Formula & Symmetry & System & measured & Functional & Remark & Highest Γ-point phonon frequency [1/cm] \\
\hline
BN & P$\bar{6}$m2 & (0001) in-plane biaxial strain of -2.4%, no out-of-plane cell relaxation & unstrained BN (hexagonal, AA' stacking, P63/mmc): highest zone-centre phonon 1367 cm⁻¹ (infrared spectroscopy) & LDA & without LO-TO splitting & 1535 \\
ordered In$_{0.5}$Al$_{0.5}$Sb & P$\bar{4}$m2 & - & - & LDA & without LO-TO splitting & 314 \\
ZnCdSeTe & P3m1 & uniaxial [1$\bar{1}$00] strain of -3% & - & GGA-PBE & without LO-TO splitting & 196 \\
AuMgNa$_{4}$ & I422 & - & - & GGA-PBE & doubtful; without LO-TO splitting & 279 \\